First-principles data

GGA-PBEsol predicts that RuHfPb$_{2}$O$_{6}$ (Fm$\bar{3}$m, no. 225) (uniaxial [110] strain of +1.5%) has a density of 10.11 g/cc, a nearest-neighbor distance averaged over all atoms of 2.143 Å, a shortest Ru–neighbor distance in the first coordination shell of 1.959 Å, a longest Ru bond length in the first coordination shell of 1.969 Å and an average Poisson strain of -0.495 %.

GGA-PBE predicts that ReMgSr$_{2}$S$_{6}$ (I4/m, no. 87) has a density of 4.382 g/cc, a nearest-neighbor distance averaged over all atoms of 2.517 Å, a unit cell dimension a of 6.540 Å, a lattice parameter c of 10.25 Å and a minimum Re–neighbor distance d$_{min}$ of 2.359 Å.

GGA-PBE predicts that Nb$_{4}$Zr$_{2}$C$_{3}$N$_{3}$ (P3m1, no. 156) has a density of 7.675 g/cc, a nearest-neighbor distance averaged over all atoms of 2.227 Å, a unit cell dimension a of 3.106 Å, a lattice parameter c of 16.37 Å and a mean distance between the zirconium site and the 6 closest atoms of 2.292 Å.

GGA-PBE gives Sn2SSe (P4/mmm) a density of 5.476 g/cc and a nearest-neighbor distance averaged over all atoms of 2.978 Å.

GGA-PBEsol predicts that AlGa$_{2}$InSe$_{6}$ (R3, no. 146) has a density of 5.700 g/cc, a nearest-neighbor distance averaged over all atoms of 2.543 Å, a unit cell dimension a of 6.567 Å, a lattice parameter c of 17.67 Å and a mean distance between the selenium site and the 4 closest atoms of 2.627 Å.

GGA-PBEsol predicts that SnZrSr$_{2}$O$_{6}$ (Amm2, no. 38) has a density of 5.795 g/cc, a nearest-neighbor distance averaged over all atoms of 2.189 Å, a unit cell dimension a of 8.155 Å, a b-axis lattice constant of 5.813 Å, a lattice parameter c of 5.817 Å and a mean distance between the tin site and the 4 closest atoms of 2.033 Å.

PBE+D3(BJ) predicts that TaWS$_{4}$ (P$\bar{3}$m1, no. 164) has a density of 7.538 g/cc, a nearest-neighbor distance averaged over all atoms of 2.436 Å, a unit cell dimension a of 3.227 Å, a lattice parameter c of 24.08 Å and a mean distance between the tantalum site and the 6 closest atoms of 2.450 Å.

GGA-PBEsol predicts that CuPt-ordered In2PAs (R3m) has a density of 5.229 g/cc, a nearest-neighbor distance averaged over all atoms of 2.566 Å, a unit cell dimension a of 4.223 Å, a lattice parameter c of 20.70 Å and a mean distance between the arsenic site and the 4 closest atoms of 2.612 Å.

GGA-PBE gives Ba3CdP2O (P4/mmm) a density of 4.330 g/cc, a nearest-neighbor distance averaged over all atoms of 2.587 Å, a unit cell dimension a of 4.608 Å, a lattice parameter c of 10.88 Å and a mean distance between the cadmium site and the 2 closest atoms of 2.402 Å.

GGA-PBE gives Al$_{6}$PtNi (P$\bar{6}$m2, no. 187) a density of 5.581 g/cc, a nearest-neighbor distance averaged over all atoms of 2.484 Å, a unit cell dimension a of 4.315 Å, a lattice parameter c of 7.670 Å and a mean distance between the platinum site and the 11 closest atoms of 2.705 Å.

GGA-PBE gives CsCl-type PtSc a density of 11.05 g/cc, a nearest-neighbor distance averaged over all atoms of 2.862 Å, a unit cell dimension a of 3.304 Å and a mean distance between the platinum site and the 8 closest atoms of 2.862 Å. Measurements on it find a = 3.27 Å (CsCl type).

GGA-PBE gives PbZnS2 (P3m1) a density of 5.196 g/cc, a nearest-neighbor distance averaged over all atoms of 2.485 Å, a unit cell dimension a of 3.947 Å, a lattice parameter c of 7.974 Å and a mean distance between the lead site and the 4 closest atoms of 2.888 Å.

r2SCAN meta-GGA gives TiAl$_{2}$SrO$_{6}$ (P4/mmm, no. 123) a density of 4.830 g/cc, a nearest-neighbor distance averaged over all atoms of 1.960 Å, a unit cell dimension a of 3.664 Å, a lattice parameter c of 7.307 Å and a mean distance between the titanium site and the 12 closest atoms of 2.475 Å.

GGA-PBE predicts that GeHf$_{5}$N$_{8}$ (Pm, no. 6) has a density of 8.247 g/cc, a nearest-neighbor distance averaged over all atoms of 2.006 Å, a unit cell dimension a of 8.077 Å, a b-axis lattice constant of 3.502 Å, a lattice parameter c of 8.569 Å and a lattice parameter β (conventional cell) of 116.5 deg.

GGA-PBEsol gives CuAu-ordered Ga$_{2}$SbAs a density of 5.456 g/cc, a nearest-neighbor distance averaged over all atoms of 2.523 Å, a unit cell dimension a of 4.166 Å, a lattice parameter c of 5.894 Å and a mean distance between the antimony site and the 4 closest atoms of 2.612 Å.

GGA-PBEsol predicts that galena (lead(II) sulfide) (Fm$\bar{3}$m, no. 225) (uniaxial [001] strain of -1.2%) has a density of 7.800 g/cc, a nearest-neighbor distance averaged over all atoms of 2.916 Å, a shortest Pb–neighbor distance in the first coordination shell of 2.916 Å, a longest Pb bond length in the first coordination shell of 2.955 Å and an average Poisson strain of 0.114 %. In experiments on unstrained PbS (galena, Fm-3m), the density is 7.58 g/cm³ (298 K, approximate).

GGA-PBEsol predicts that antiperovskite InSc$_{3}$N has a density of 5.071 g/cc, a nearest-neighbor distance averaged over all atoms of 2.393 Å, a unit cell dimension a of 4.420 Å and a mean distance between the scandium site and the 2 closest atoms of 2.210 Å. As measured, InSc3N (Pm-3m) has a = 4.45 Å (powder).

r2SCAN meta-GGA predicts that Hf$_{2}$ZnMgO$_{6}$ (R3, no. 146) (P = 6 GPa) has a density of 8.159 g/cc.

GGA-PBE predicts that Zn$_{5}$PbS$_{3}$Se$_{3}$ (P3m1, no. 156) has a density of 5.002 g/cc, a nearest-neighbor distance averaged over all atoms of 2.446 Å, a unit cell dimension a of 4.005 Å, a lattice parameter c of 20.73 Å and a mean distance between the lead site and the 4 closest atoms of 2.838 Å.

rev-vdW-DF2 gives nickel(II) oxide (NiO) (P4/nmm, no. 129) a density of 5.983 g/cc, a nearest-neighbor distance averaged over all atoms of 1.901 Å, a unit cell dimension a of 3.719 Å, a lattice parameter c of 2.998 Å and a mean distance between the nickel site and the 4 closest atoms of 1.901 Å. Experiment gives NiO (bunsenite, Fm-3m) a density of 6.898 g/cm³ (298 K).

r2SCAN+rVV10 gives boron arsenide (BAs) (P6$_{3}$/mmc, no. 194) a density of 3.876 g/cc, a nearest-neighbor distance averaged over all atoms of 1.944 Å, a unit cell dimension a of 3.367 Å and a mean distance between the arsenic site and the 3 closest atoms of 1.944 Å. Measurements on BAs (zincblende, F-43m) find a density of 5.22 g/cm³ (300 K).

GGA-PBEsol predicts that Ti4C3N (R-3m) has a density of 5.143 g/cc, a nearest-neighbor distance averaged over all atoms of 2.121 Å, a unit cell dimension a of 3.022 Å, a lattice parameter c of 29.57 Å and a mean distance between the titanium site and the 6 closest atoms of 2.136 Å.

GGA-PBEsol predicts that Lu$_{2}$Rb$_{3}$P$_{3}$ (R$\bar{3}$m, no. 166) has a density of 3.653 g/cc, a nearest-neighbor distance averaged over all atoms of 2.923 Å, a unit cell dimension a of 8.627 Å, a lattice parameter c of 14.80 Å and a mean distance between the lutetium site and the 3 closest atoms of 2.574 Å.

GGA-PBE gives Sn$_{4}$Cu$_{3}$CaO$_{12}$ (Im$\bar{3}$, no. 204) a density of 6.346 g/cc, a nearest-neighbor distance averaged over all atoms of 2.052 Å, a unit cell dimension a of 7.774 Å and a mean distance between the tin site and the 6 closest atoms of 2.089 Å.